Simulation summary

compound  symmetry  case  functional  remark  result  experiment
ordered KTa0.5Nb0.5O3  R3m  biaxial ε_∥ = -1.5%, (11-20) plane  r2SCAN meta-GGA  -  strain normal to the (11-20) plane 1.037 %  -
YNbO4 (yttrium niobate)  P-4m2  under 10 GPa pressure  SCAN  -  volume 11.0 Å³/atom  YNbO4 (C2/c) at ambient pressure: volume 12.22 Å³/atom (diffraction)
AlGa2P3  Imm2  using the Ga2AlAs3 cell parameters  HSE06@PBE  -  computed band gap 1.76 eV  -
cubic potassium hexabromotellurate  Fm-3m  -  PBE0@PBE  -  computed band gap 3.19 eV  K2TeBr6 (P21/c): optical gap 2.17 eV (optical)
GeSiP2  P3m1  at 1 GPa  rVV10  -  hole mass (harmonic mean over directions) 0.407 m_e  -
Mn2AlB2 MAB phase  Cmmm  -2.4% uniaxial strain along [100]  CHGNet 0.3.0 (machine-learned potential)  -  volume 9.2 Å³/atom  unstrained Mn2AlB2 (Cmmm): volume 9.35 Å³/atom (diffraction)
GeHf2N4  Pm  -  DFT (PBE)  -  electron effective mass 0.41 m_e  -
CrN3NbW  Imm2  -  DFT-LDA  doubtful: it includes the strain energy of another functional's geometry  formation energy -0.81 eV/atom  -
MoPtS4  Imma  -  PET-MAD-S 1.6 (machine-learned potential)  -  lowest optical phonon at the zone centre (negative if imaginary) -202.9 cm⁻¹  -
CO6SiSr2  R32  -  DFT (PBE)  -  density 3.263 g/cm³; mean distance to the nearest neighbour 1.656 Å; lattice constant a 5.485 Å; lattice constant c 18.24 Å; mean distance from the Sr site to its 6 nearest neighbours 2.554 Å  -
AsGaInN  R3m  -  DFT (PBEsol)  -  formation energy -0.08 eV/atom  -
CuGaCl4  Cmmm  at 6 GPa  MS2  -  computed band gap 0.58 eV  -
ordered In0.5Ga0.5Se  P-6m2  -  PBE+D3(BJ)  -  lowest optical phonon at the zone centre (negative if imaginary) 23.82 cm⁻¹  -
B7Co4Nb3  Cmcm  -  DFT (PBE)  -  formation energy -0.59 eV/atom  -
BLiSe2  P3m1  biaxial ε_∥ = -1.5%, (0001) plane  r2SCAN0  doubtful: the step to a band edge, which was taken from another method's bands, may not hold here  computed band gap 1.61 eV  -
O6PbSrZr2  I-42m  -  MACE-MPA-0 (machine-learned potential)  -  lowest optical phonon at the zone centre (negative if imaginary) -91.67 cm⁻¹  -
Al2NP  R3m  biaxial ε_∥ = -0.75%, (0001) plane  CHGNet 0.3.0 (machine-learned potential)  doubtful: it relaxed to a cell whose proportions differ from the given one's by over 8%; without LO-TO splitting  highest zone-center phonon 440 cm-1  -
PtS2Se6W3  P3m1  [1-100]–[0001] shear strain: +2.25%  PBE+D3(BJ)  -  computed band gap 0.00 eV  -
Si4TiVZr2  Pmm2  -  MACE-MPA-0 (machine-learned potential)  -  volume 16.3 Å³/atom  -
S2SnZn  R3m  -  optB86b-vdW  -  computed band gap 0.92 eV  -
FeNi2Pt  P2/m  -  DFT (PBE)  -  magnetic moment 1.10 μB/atom  -
As2B5P3  R3m  uniaxial strain ε = -1.5% along [0001]  DFT (PBEsol)  -  volume 12.2 Å³/atom  -
BiGe2InS5  P3m1  -  HSE06 hybrid DFT  -  computed band gap 0.27 eV  -
FeMnNi9Pt  P4mm  -  MACE-MPA-0 (machine-learned potential)  -  volume 11.6 Å³/atom  -
alpha-quartz germanium dioxide  P3221  -  LAK  -  electron effective mass 0.39 m_e  -
LuAu2In  Fm-3m  -1.5% biaxial strain in the (001) plane  DFT (PBE)  -  density of states within about 0.2 eV of the Fermi level 0.404 states/eV per atom; mean Fermi velocity 8.808 10⁵ m/s; energy relative to the unstrained cell 1.420 meV/atom; mean in-plane stress, positive in tension -0.732 GPa  -
SnWO5  Pm  +0.8% biaxial strain in the (001) plane  SevenNet-l3i5 (machine-learned potential)  -  energy relative to the unstrained cell 1.828 meV/atom; mean in-plane stress, positive in tension 2.543 GPa  -
In2AlGaO6  Cm  -1.6% biaxial strain in the (001) plane  DFT (PBEsol)  -  computed band gap 1.67 eV  -
Au2CsI3  Cmcm  -  optB88-vdW  doubtful: it includes the strain energy of another functional's geometry  formation energy -0.74 eV/atom  -
ordered LiTa0.5Nb0.5O3  R3  (11-20)-plane biaxial strain: -2.25%, cell clamped out of plane  DFT (PBEsol)  doubtful  electron effective mass 1.11 m_e  -
VC  Fm-3m  on the lattice of TaC  DFT (PBE)  -  density of states within about 0.2 eV of the Fermi level 0.808 states/eV per atom; mean Fermi velocity 3.531 10⁵ m/s; shear modulus (Hill average) 100.7 GPa; Young's modulus (Hill average) 228.8 GPa; elastic constant C11 191.2 GPa; elastic constant C12 61.90 GPa  unstrained VC (B1, Fm-3m): Young's modulus 434 GPa; unstrained VC (Fm-3m): shear modulus 157 GPa (298 K)
Te3MoO12  P4/mmm  -  r2SCAN meta-GGA  -  density 5.224 g/cm³; lattice constant a 5.322 Å; lattice constant c 7.526 Å; mean distance from the Te site to its 5 nearest neighbours 1.882 Å  -